Calculated properties

Calculations on SrAgSF (space group P4/nmm) with r2SCAN+rVV10 yield a bulk elastic modulus of 69 GPa.

Calculations on the (001) face of CrPd6Te2 (space group I-4m2) with DFT-r2SCAN yield a WF of 4.5 eV.

With DFT-r2SCAN, we obtain for YPb2 (space group I4/mmm) a maximum magnetic moment on an individual atom of 0.26 Bohr magnetons, a μ_0M_s of 0.08 T, a Fermi-level spin polarization magnitude of 1 % and an energetic preference for ferromagnetism over the lowest-lying alternative ordering of 13 meV per magnetic atom.

Calculations on rutile germania with r2SCAN+rVV10 yield a depth of the hole polaron level of 0.68 eV and a stabilisation energy of the self-trapped hole relative to the delocalised hole of 0.01 eV.

Calculations on the (100) surface of LaTmO3 (space group Pnma) with DFT-r2SCAN (remark: 4f levels left out) yield an ionisation energy of 5.5 eV.

Calculations on MgPSe2S (space group C2/m) with r2SCAN+rVV10 yield a bulk elastic modulus of 29 GPa.

Calculations on the (331) face of VFe2Be (space group Fm-3m) with DFT-r2SCAN yield a WF of 4.2 eV.

Calculations on Ga2V4O9 (space group C2/c) with r2SCAN+U yield a surface V_O formation energy of 4.77 eV.

With DFT-HSE06, we obtain for potassium rhodanide (KSCN) (space group Pbcm) a calculated smallest direct band-gap energy E_g,dir of 5.34 eV.

Calculations on Ge3Sb2O9 (space group P63/m) with r2SCAN+rVV10 yield a lowest optical phonon frequency at Γ of 66 cm⁻¹, an ω_max(Γ) with LO–TO splitting of 928 cm⁻¹ and an out-of-plane static dielectric constant of 6.87.

With the study of a defect (r2SCAN+rVV10, against HSE06's band edges), we obtain for a sodium-for-cadmium substitution in ordered Cd0.75Zn0.25Te (space group I-42m) a defect formation energy (DFE) with E_F at the center of the band gap, under defect-favoring growth conditions of 0.45 eV.

Calculations on indium antimonide-IV (space group Cmcm) with r2SCAN+rVV10 yield a crystal density of 7.03 g/cm³, a decomposition energy ΔE_d (compound minus competing phases) of 136 meV atom⁻¹, an E_coh of 2.79 eV/atom and a DOS at the Fermi level of 0.32 per eV per atom. Measurements on InSb (F-43m) find a cohesive energy of 523 kJ/mol (298 K, enthalpy of atomization at 25 C). Measurements on InSb (cubic, F-43m) find a density of 5.78 g/cm³.

Calculations on Ta2Te3 (space group C2/m) with optB86b-vdW yield a V/N of 26 Å³/atom. In the lab, Ta2Te3 (C2/m) shows a volume of 25.83 Å³/atom (diffraction).

With DD-r2SCANH with spin-orbit coupling, we obtain for Bi2SeS2 (space group Pnma) an excess of the smallest direct bandgap over the fundamental bandgap at the DD-r2SCANH level of 0.00 eV.

With DFT-r2SCAN, we obtain for Cs2Pd(BrO3)6 (space group R-3) a magnetic moment per atom of 0.0 μB per atom.

With DFT-r2SCAN, we obtain for NdZrSb (space group I4/mmm) (remark: 4f levels left out) a calculated energy gap of 0.0 eV.

With the study of adsorption in BEEF-vdW (on RPBE's structures), we obtain for the (100) face of Zr8N5 (space group P-4m2) a σ_BEEF-vdW(ΔE_ads(O)) of 0.41 eV.

With HSE06+D3, we obtain for CuIn3Sb2Te2 (space group Fmm2) a magnetic moment per atom of 0.0 μB per atom.

Calculations on O on Mg's site in forsterite (Mg2SiO4) (space group Pnma) with r2SCAN, against HSE06's band edges yield a donor ionization energy of 5.46 eV, an acceptor level above the VBM of 1.81 eV and a depth of the defect's deepest level from the nearer band edge of 3.11 eV.

Calculations on Sn2Te5 (space group C2/m) with DFT-r2SCAN yield a crystal density of 5.63 g/cm³, a decomposition energy ΔE_d (compound minus competing phases) of 60 meV atom⁻¹ and an E_coh of 2.65 eV/atom.

With r2SCAN+rVV10, we obtain for the (001) face of ordered Hg0.75Zn0.25Te (space group I-42m) (differently terminated) an E_surf of 0.6 J m⁻².

With DFT-r2SCAN, we obtain for the (100) face of Sc3SnB (space group Pm-3m) an adsorption energy of intact CH4 (r²SCAN) of -0.07 eV.

Calculations on TlHPO3 (space group P21/c) with DFT-HSE06 (remark: without LO-TO splitting) yield a highest optical phonon frequency at Γ of 2936 cm⁻¹.

Calculations on the (001) surface of MnPd3Ge2 (space group Pnma) with DFT-r2SCAN yield an E_surf of 1.4 J m⁻².

Calculations on SrCaInN (space group Cmcm) with DFT-r2SCAN yield a crystal density of 4.37 g/cm³, a decomposition energy ΔE_d (compound minus competing phases) of 7 meV atom⁻¹, an E_coh of 3.53 eV/atom and a DOS at the Fermi level of 0.28 per eV per atom.

Calculations on CaMnFeGe2 (space group P4/nmm) with DFT-r2SCAN yield an elastic shear modulus of 48 GPa and a tensile modulus of 119 GPa.

With DFT-r2SCAN, we obtain for W2Al (space group I4/mcm) a ΔH_f of 0.2 eV/atom.

Calculations on CsBiCl4 (space group Cmc21) with r2SCAN+rVV10 yield a V/N of 34 Å³/atom.

Calculations on the (102) face of YAgBi2 (space group P4/nmm) with DFT-r2SCAN yield an E_surf of 0.6 J m⁻².

With DFT-r2SCAN, we obtain for the (101) face of CoNiSi2 (space group P21/m) (spin-restricted) an E_surf of 2.2 J m⁻².

Calculations on SrAu2In2 (space group Pnma) with r2SCAN+rVV10 yield a magnetic moment per atom of 0.0 μB per atom.

With DD-r2SCANH with spin-orbit coupling, we obtain for alpha-mercury sulfide a calculated energy gap of 2.4 eV. Experimentally, HgS (P3221) has a band gap of 2.1 eV (red form).